| Formula | Space group | Functional | Shear modulus μ [GPa] | Young modulus [GPa] | expt. |
|---|---|---|---|---|---|
| Ti4F15 | P2_1 | r2SCAN+U+rVV10 | 13 | 32 | - |
| Be3ScN3 | R-3 | r2SCAN | 170 | 400 | - |
| alpha-Bi2Te3 | - | r2SCAN+D4 | 17 | 42 | shear modulus 18 GPa (polycrystal, 300 K, resonant ultrasound), Young's modulus 47 GPa (polycrystal, 300 K, resonant ultrasound) |
| ScMo2N3 | R32 | r2SCAN | 232 | 559 | - |
| Hf5Ta3N12 | I213 | r2SCAN | 113 | 295 | - |
| Zr3O | R32 | r2SCAN | 67 | 173 | - |
| BeS | R3m | r2SCAN | 60 | 147 | - |
| RbDyS2 | R-3m | r2SCAN+rVV10 | 31 | 77 | - |